formula  symmetry  observed  functional  result
SiGa  I-4m2  -  SCAN  electronic density of states near the Fermi level (within about 0.2 eV) 0.401 states/eV per atom; mean carrier speed at the Fermi energy 12.19 10⁵ m/s
β-GaSe  P6_3/mmc  volume = 24.24 Å³/atom (diffraction)  revPBE+D3(BJ)  volume 24.1 Å³/atom